Calculated properties

Formula & Symmetry & Case & measured & Method & Remark & Result \\
\hline
BaLaCoO4 & I4mm, tetragonal & - & - & r2SCAN meta-GGA & - & volume 13.5 Å³/atom \\
YAgSn & P-62m, hexagonal & - & - & DFT (PBE) & - & density 7.31 g/cm³; cohesive energy 3.90 eV/atom; states at Fermi level 0.16 per eV per atom \\
Cs3AgSn4 & Cmcm & no spin & - & r2SCAN meta-GGA & - & density 4.58 g/cm³; cohesive energy 2.54 eV/atom \\
CoTaO4 & I4_1md, tetragonal & - & - & derived from a Pourbaix diagram (r2SCAN+U, with tabulated energies of ions and oxides) & - & largest driving force per Co atom to decompose in water at pH 0 from 1.23 to 1.8 V 1.00 eV \\
DyPt2Al & P63/mmc & - & - & r2SCAN meta-GGA & the crystal is unstable & energy given off on taking up O2 11.29 eV per molecule \\
NiCuAl3 & P2_1/m, monoclinic & - & - & r2SCAN meta-GGA & - & magnetic moment 0.00 μB/atom \\
YHfNbO6 & Pc, monoclinic & - & - & DFT (PBE) & - & volume 12.2 Å³/atom \\
Cu2HgI4 & I-42m, tetragonal & - & - & DD-r2SCANH with spin-orbit coupling & - & calculated band gap 1.60 eV \\
Co6IrPd & Fm-3m, cubic & - & - & DFT (PBE) & - & magnetic moment 1.44 μB/atom \\
Sc3Tl2 & Immm, orthorhombic & - & - & r2SCAN meta-GGA & the magnetic order is undecided & largest atomic moment 0.28 μB; magnetisation 0.00 T; size of the spin polarisation at Fermi level 0.0 %; lead of parallel spins over the best other order -2.5 meV per magnetic atom \\
CsPrTe2 & R-3m, rhombohedral & - & - & DFT (PBE) & - & density 4.28 g/cm³ \\
CaNb2B6 & P6/mmm, hexagonal & - & - & DFT (PBE) & - & shear modulus 187.3 GPa; Young's modulus 433 GPa \\
half-Heusler ZrNiSn & - & - & density = 7.81 g/cm³ (MgAgAs type, X-ray density, X-ray powder diffraction) & r2SCAN meta-GGA & - & density 7.81 g/cm³; energy above competing phases -204 meV/atom; cohesive energy 5.29 eV/atom \\
Sr3CaS4 & R-3m, rhombohedral & - & - & DD-r2SCANH with spin-orbit coupling & - & excess of the least direct gap over the band gap by DD-r2SCANH 0.62 eV \\
SrMgTiO4 & P4mm & - & - & r2SCAN meta-GGA & - & density 4.34 g/cm³; energy above competing phases 103 meV/atom; cohesive energy 6.01 eV/atom \\
Rb2SnTeO6 & P-31c, trigonal & temperature: 300 & - & r2SCAN+rVV10 & - & lattice thermal conductivity in its best direction at 300 K by the Boltzmann equation in r2SCAN 3.66 W/(m K); lattice thermal conductivity in its worst direction at 300 K by the Boltzmann equation in r2SCAN 1.54 W/(m K); ratio of the best direction's lattice thermal conductivity to the worst's at 300 K by the Boltzmann equation in r2SCAN 2.38; mean lattice thermal conductivity with one isotope of each element at 300 K by the Boltzmann equation in r2SCAN 2.98 W/(m K); mean width of the phonons, as a share of their frequency, at 300 K by the Boltzmann equation in r2SCAN 1.7 %; share of the lattice thermal conductivity that is tunnelling between modes at 300 K by the Boltzmann equation in r2SCAN 8 % \\